{"compound": "cubic BaTiO3", "space_group": "Pm-3m", "system": "-1.2% biaxial strain in the (001) plane", "method": "rigid-ion Morse (force field)", "average volume per atom [Å3/atom]": 12.7, "experimental value": "unstrained BaTiO3 (Pm-3m): volume = 12.86 Å³/atom (diffraction)"}
{"compound": "Sn₂MgO₃", "system": "nanosheet, +2% uniaxial strain along the shortest lattice vector", "method": "r2SCAN", "ionization potential [eV]": 5.13}